Computed values

compound; symmetry; method; average volume per atom [Å³ per atom]; observed
Bi1 H1 O1 Sm2; I-4m2; r2SCAN; 19.7; -
Al2 Fe1 Ti2; I4_1/amd; r2SCAN; 15.7; -
C16H16N4OS; P-1; r2SCAN+rVV10; 9.8; -
Mo1 O5 Sb1; P2_1/c; r2SCAN+U; 12.5; -
Ir1 Ni8 Y3; R-3m; r2SCAN; 14.5; -
Ir12 Mn1 Rh3; P4/mmm; r2SCAN; 14.0; -
Cs3 Dy1 Tb2 Te6; C2/m; r2SCAN+rVV10; 38.9; -
Fe2Ni; C2/m; r2SCAN; 11.5; -
TaNi4Zn5; P4/mmm; r2SCAN; 12.4; -
Mo1 Pt3 Si4; Pnma; r2SCAN; 14.8; volume = 14.63 Å³/atom (297 K, diffraction)
F6 K3 N1 O3 Si1; P6_3/mmc; r2SCAN; 13.8; -
Cu1 Li2 Ni1 O4; C2/c; r2SCAN+U; 8.8; -
Pr2Cu2O2TeSe; P4mm; r2SCAN; 19.0; -
Li6 O6 Rb1 Sb1; R-3m; r2SCAN; 10.2; -
Ir2 Mg1 Si2 Zn3; P3m1; r2SCAN; 15.1; -
Al4 Ge1 Ru5; P4/mmm; r2SCAN; 13.3; -
Cu2 In4 Sr1; Pnma; r2SCAN; 22.0; -
Ge1 Ir1 S1; P2_1/c; r2SCAN; 16.7; -
Na1 O6 Pt3; Cmmm; r2SCAN; 11.6; -
Al2 Sc5 Te2; Cmce; r2SCAN; 22.8; -
Ag1 Cs1 Mg1 Te2; I-4m2; r2SCAN+rVV10; 32.9; -
Ca1 Ni1 Sn3; I4mm; r2SCAN; 23.7; -
KGePo3; P-1; r2SCAN+rVV10; 37.6; -
Au1 Mg1 Se2 Tl1; P2/c; r2SCAN+rVV10; 26.5; -